Task: estimate the PBEsol result for trigonal ordered Ta0.375Nb0.625N [P3m1] (-1.5% equibiaxial strain in (0001)).
Answer: V/N 10 Å3/atom

Task: estimate the PET-OMat-S (machine-learned potential) result for Mg5S2Se2Te [R3m].
Answer: V/N 27 Å3/atom

Task: estimate the BLYP+U result for WO3 [Pm-3m].
Answer: V/N 14 Å3/atom
As measured, WO3 (P21/c) has a volume of 13.22 Å³/atom (diffraction).

Q: What does PBEsol give for tetragonal Ge2PbSi [P-4m2] (under uniaxial strain of +1.2% in the [100] direction)?
A: The V/N is 26 Å3/atom.